First-principles data

* Sr4In2Zn6Sn3Ge5 (#42), +1.5% biaxial strain in the (001) plane: r2SCAN+rVV10 density of states within about 0.4 eV of the Fermi level 0.194 states/eV per atom, energy relative to the unstrained cell 3.966 meV/atom, mean in-plane stress, positive in tension 1.738 GPa
* HfZrAg (#107): N12 formation energy -0.1 eV per atom
* CdTiTeO6 (#163): PET-MAD-S 1.6 (machine-learned potential) volume 12 Å³ per atom
* LaCrRh6 (#123): DFT-r2SCAN density of states within about 0.2 eV of the Fermi level 0.905 states/eV per atom, shear modulus (Hill average) 79.19 GPa, Young's modulus (Hill average) 207.9 GPa, elastic constant C11 295.1 GPa, elastic constant C12 153.9 GPa, elastic constant C13 134.0 GPa
* cubic Bi2Sn2O7, +2% biaxial strain in the (110) plane, other dimensions held: DFT-r2SCAN energy relative to the unstrained cell 12.19 meV/atom, mean in-plane stress, positive in tension 7.282 GPa
* CeNi (#63), +1% uniaxial strain along [010], other dimensions held: PBEsol+SOC density of states within about 0.2 eV of the Fermi level 2.777 states/eV per atom, mean Fermi velocity 1.160 10⁵ m/s
* AgIn3Sb2Se2 (#115): MACE-MPA-0 (machine-learned potential) volume 33 Å³ per atom
* MnS6F2 (#12), no spin: DFT-r2SCAN (remark: doubtful: it includes the strain energy of another functional's geometry) energy relative to the ferromagnetic start 2967 meV per Mn atom
* Cs3Cl2Br (P-3m1): TPSS (remark: doubtful) hole mass (harmonic mean over directions) 3.462 m_e
* Sr3TiPbO7 (#107): DFT-PBEsol (remark: without LO-TO splitting) highest zone-center phonon 774 cm⁻¹
* MgLa2 (#139): HSE03 density of states within about 0.2 eV of the Fermi level 1.044 states/eV per atom, mean Fermi velocity 3.808 10⁵ m/s
* C10H8Br2F2Sb2Pt (#2), -1% biaxial strain in the (100) plane: HSE06+D3 calculated smallest direct gap 0.947 eV, energy relative to the unstrained cell 0.328 meV/atom, mean in-plane stress, positive in tension -0.116 GPa
* C14H12N2O4 (#2): DFT-r2SCAN (remark: doubtful) hole mass (harmonic mean over directions) 3.736 m_e
* PbO2 (#141), +3% biaxial strain in the (100) plane, other dimensions held: DFT-HSE06 (remark: doubtful) calculated band gap 0.5 eV; vs experiment: unstrained PbO2 (β, P42/mnm): optical gap 1.7 eV
* Pt4Cd3Al (#139): MACE-MPA-0 (machine-learned potential) formation energy -0.5 eV per atom
* Ca5In (#12): DFT-PBEsol formation energy -0.2 eV per atom
* C3H6N6O5 (#14), at 6 GPa: MACE-MPA-0+D3(BJ) (machine-learned potential) (remark: without LO-TO splitting) highest zone-center phonon 3461 cm⁻¹
* CdCu3S3Se (#25): DFT (LDA) (remark: doubtful: it includes the strain energy of another functional's geometry) formation energy -0.3 eV per atom
* Na2ScSbSe4 (P2/m): DFT-PBEsol (remark: doubtful) electron effective mass 0.21 electron masses
* Zr4TiSe5 (#12): LAK (remark: doubtful: it includes the strain energy of another functional's geometry) formation energy -1.1 eV per atom
* MgMn2Hg2Te5 (Imm2), on the lattice of MgCd2Hg2Te5: DFT-HSE06 calculated band gap 1.0 eV
* Zr4S2Se5Te (P3m1): HSE06+D3(BJ) calculated band gap 0.0 eV
* CsScSe2 (#15): SevenNet-l3i5+D3(BJ) (machine-learned potential) shear modulus (Hill average) 6.17 GPa, Young's modulus (Hill average) 16.13 GPa, Poisson's ratio (Hill average) 0.308, longitudinal speed of sound in a polycrystal 2.473 km/s, transverse speed of sound in a polycrystal 1.303 km/s, elastic Debye temperature 128.6 K
* NaAgIn2Se4 (#40): DFT-PBEsol energy relative to the I-4 order 64.15 meV/atom
* Kr (#194): DFT (LDA) median energy of the optical transitions 12.07 eV
* In5AlP4Sb2 (#8), -1% uniaxial strain along [010]: DFT-r2SCAN volume 28 Å³ per atom
* MgPb5Se6 (R32): DFT-r2SCAN formation energy -0.7 eV per atom
* La2RhIn8 (#123): SevenNet-l3i5 (machine-learned potential) volume 26 Å³ per atom; vs experiment: volume 24.77 Å³/atom (293 K, diffraction)
* Y2FeC (Immm), no spin: GAM density of states within about 0.4 eV of the Fermi level 1.053 states/eV per atom, energy relative to the ferromagnetic start 342.4 meV per Fe atom
* HfNbC2 (P4/mmm): r2SCAN+rVV10 calculated band gap 0.0 eV
* Mn5CoNi (#160), +2% biaxial strain in the (0001) plane, other dimensions held: PET-OMAD-S (machine-learned potential) energy relative to the unstrained cell 16.22 meV/atom, mean in-plane stress, positive in tension 12.04 GPa
* ZrIr6Al (#123): DFT-HSE06 density of states within about 0.2 eV of the Fermi level 0.570 states/eV per atom